Simulation summary

Crystal; Space group; System; experiment; Functional; Remark; Result
wurtzite-derived Mg2PN3; -; under uniaxial strain of -0.75% in the [001] direction; -; N12; -; "median optical excitation energy 9.250 eV; ΔE vs. the undeformed cell 0.349 meV atom⁻¹; applied uniaxial stress (σ > 0 for tension) -1.268 GPa"
SnZrBr6; No. 12; -; -; DSH; -; calculated band gap 3.27 eV
ordered OsAsTe0.5Se0.5; No. 2; -; -; revM11; -; calculated direct gap Eg,dir 6.561 eV
Mg2Ni2Si3; No. 12; -; -; BLYP; -; calculated band gap 0.00 eV
Ca2CuFeO3Se; No. 129; -; Ca2CuFeO3Se (P-42m): ordered moment = 4.02 μB (for Fe, 8 K, neutron powder diffraction); r²SCAN; -; "D(E) averaged from about 0.4 eV below to about 0.4 eV above EF 0.186 states/eV per atom; spin polarisation of the electronic states near the Fermi level -66.76 %; max. atomic spin moment ms 3.880 μB"
C8H6Br4; No. 2; P = 8 GPa; -; HSE06+D3; -; calculated band gap 3.58 eV
ScGa2N3; No. 38; -; -; MACE-MPA-0 (machine-learned potential); -; V/N 12.0 Å3/atom
RuMo3; No. 11; -; -; r²SCAN; -; mean distance d_avg of the 12 nearest atoms from the Ru site 2.748 Å
Ba2CoCuN; No. 123; -; -; HSE06; doubtful: it includes the strain energy of another functional's geometry; E_form -0.12 eV per atom
Ru6CoNi3; No. 99; -2.4% biaxial strain parallel to (001); -; PBEsol; -; "lattice constant a 2.536 Å; c lattice constant 18.57 Å; ρ_calc 11.70 g/cc; average nearest-neighbour interatomic distance 2.535 Å; shortest bond length from Ni to its first coordination sphere 2.536 Å; d_max from Ni to its first coordination shell 2.582 Å"
Cs4Au2PSb; Amm2; -; -; HSEsol; -; calculated band gap 1.41 eV
TiCo7; No. 187; -0.75% biaxial strain parallel to (0001); -; PBEsol; doubtful; "D(E) averaged from about 0.2 eV below to about 0.2 eV above EF 1.110 states/eV per atom; spin polarisation of the electronic states near the Fermi level -51.21 %; max. atomic spin moment ms 1.409 μB; ΔE vs. the undeformed cell 1.796 meV atom⁻¹; average in-plane normal stress (+ tensile, − compressive) -3.573 GPa"
LaTeO; Cmce; -; -; PBEsol; -; D(E) averaged from about 0.4 eV below to about 0.4 eV above EF 0.220 states/eV per atom
TiSeS4; No. 10; -; -; HSE06+D3; -; V/N 20.4 Å3/atom
Rh5Ni2; No. 139; -; -; PET-OMat-S (machine-learned potential); -; V/N 13.2 Å3/atom
MgCo6GaC2; No. 225; uniaxial strain ∥ [111]: +3%, transverse dimensions constant; -; r²SCAN; -; "D(E) averaged from about 0.2 eV below to about 0.2 eV above EF 0.444 states/eV per atom; spin polarisation of the electronic states near the Fermi level 10.85 %; max. atomic spin moment ms 1.026 μB"
Ne (neon); No. 225; -; Ne (Fm-3m): band gap = 21.58 eV (at an unstated temperature, by optical transmission, on a film); HISS; -; calculated band gap 16.00 eV
C4H4I2ZnN2; Imma; at 6 GPa; -; sX-LDA; -; calculated band gap 1.71 eV
BaNi2Ge; No. 194; -; -; HSE06; -; V/N 20.4 Å3/atom
Pb2Cd6S7Se; P3m1; -; -; PBEsol; -; V/N 27.4 Å3/atom
Sc2In3AlN6; No. 156; -; -; WC; -; calculated direct gap Eg,dir 1.397 eV
In3BN2P2; No. 156; P = 1.5 GPa; -; HSE06; -; calculated band gap 0.00 eV
C10H4Br2N4S4; No. 14; P = 1 GPa; -; r2SCAN+D3(BJ); without LO-TO splitting; highest-frequency Γ mode without LO–TO splitting 3239 1/cm
Ta6NbWC4N4; No. 42; -; -; HSE06; -; D(E) averaged from about 0.4 eV below to about 0.4 eV above EF 0.348 states/eV per atom
PdNiIn4; No. 123; -; -; MS-PBEl; -; V/N 20.7 Å3/atom
BaPbTi2O6; No. 38; P = 10 GPa; -; PBEsol; -; "lowest zone-centre optic mode frequency (negative when imaginary) 33.99 1/cm; average high-frequency dielectric constant 7.307; n_avg (long-wavelength limit, mean over directions) 2.703"
ordered NbW0.5Mo0.5O4; No. 65; -; -; r²SCAN; -; "longitudinal wave velocity of the polycrystalline aggregate 7.197 km/s; transverse elastic wave velocity in the polycrystal 3.620 km/s; θD from elastic constants 534.2 K"
NbW2Ge2Si4; No. 42; -; -; WC+SOC; -; D(E) averaged from about 0.2 eV below to about 0.2 eV above EF 0.288 states/eV per atom
ZrNiZnSi2; I-4m2; -; -; AM05; -; calculated band gap 0.00 eV
Sc2SbTe; No. 59; -; -; PET-OMAD-S (machine-learned potential); without LO-TO splitting; highest-frequency Γ mode without LO–TO splitting 267 1/cm
BaLiNiF6; No. 5; -; -; PBEsol; -; max. atomic spin moment ms 0.763 μB
AlBN2; No. 25; P = 2 GPa; -; r2SCAN+rVV10; -; "d_max from Al to its first coordination shell 1.807 Å; dilatation ΔV/V -4.561 %"